Simulation summary

YIn2Bi2As [P-6m2] / MACE-MPA-0 (machine-learned potential) (remark: doubtful: it includes the strain energy of another functional's geometry) / formation energy: -0.22 eV atom⁻¹
rhombohedral ordered InGa0.5Al0.5O3 [R3, #146], (0001) biaxial strain, ε∥ = +1.6%, ε⊥ = 0 / PBE0@PBE / computed electronic band gap: 3.81 eV
orthorhombic Mg2ZnSe2S [Cmc21, #36] / DFT-PBEsol / atomic volume: 23.6 A^3/atom
GeSnC2 [P-6m2] / rev-vdW-DF2 (remark: doubtful) / lattice parameter c: 6.806 Å
triclinic YScNb2O8 [P1, #1], -1% [010] uniaxial strain / AM05 / computed electronic band gap: 2.68 eV
tetragonal TiNbN2 [P4/mmm, #123] / DFT-PBE / lattice parameter a: 3.077 Å / lattice parameter c: 4.325 Å / ρ_calc: 6.844 g/cm³ / average nearest-neighbor distance: 2.162 Å / minimum first-shell coordination distance d_min of Nb: 2.162 Å / distance from niobium to the furthest atom in its first coordination sphere: 2.176 Å
orthorhombic sodium trisulfide [Cmc21, #36] / DFT-PBEsol / formation energy: -0.69 eV atom⁻¹; vs experiment: Na2S3 (phase not stated): formation enthalpy = -103.4 kcal/mol (298 K)
bcc niobium / DFT-PBEsol / atomic volume: 17.4 A^3/atom; vs experiment: volume = 17.98 Å³/atom (diffraction)
monoclinic copper pyroarsenate [C2, #5], -1% biaxial strain parallel to (100) / DFT-PBE (remark: not the ground state) / density of electronic states g(E) within roughly 0.4 eV on either side of the Fermi level: 0.158 states/eV per atom / spin polarisation near the Fermi level: -1.26 % / largest single-site spin moment (m_max): 0.590 μ_B / energy relative to the unstrained structure: 1.033 meV atom⁻¹ / average in-plane stress (σxx + σyy)/2 (tensile > 0): -1.270 GPa
hexagonal TaVN2 [P-6, #174], (0001) biaxial strain, ε∥ = +2%, ε⊥ = 0 / DFT-PBE / average nearest-neighbor distance: 2.023 Å / minimum first-shell coordination distance d_min of V: 1.953 Å / distance from vanadium to the furthest atom in its first coordination sphere: 2.147 Å
monoclinic B6P5As [Cm, #8] / DFT-PBEsol / atomic volume: 11.9 A^3/atom
wurtzite lithium fluoride, -1% biaxial strain parallel to (0001) / DFT-PBEsol / energy relative to the unstrained structure: 0.729 meV atom⁻¹ / average in-plane stress (σxx + σyy)/2 (tensile > 0): -0.819 GPa
rhombohedral Li8HfO6 [R-3, #148], +3% uniaxial deformation along [0001], cell otherwise fixed / GLLB-SC / reciprocal of the direction-averaged inverse hole effective mass: 2.284 m_e
monoclinic ordered NbW0.5Mo0.5O4 [C2/m, #12], +2.4% biaxial strain parallel to (100) / DFT-PBE / density of electronic states g(E) within roughly 0.4 eV on either side of the Fermi level: 0.467 states/eV per atom / spin polarisation near the Fermi level: -5.62 % / largest single-site spin moment (m_max): 0.734 μ_B / energy relative to the unstrained structure: 9.873 meV atom⁻¹ / average in-plane stress (σxx + σyy)/2 (tensile > 0): 5.528 GPa
orthorhombic TiTa [Cmmm, #65] / EAM (force field) / bulk modulus K: 138 GPa
rhombohedral lithium hydroxide [R3m, #160] / DFT-PBEsol / static relative permittivity: 7.6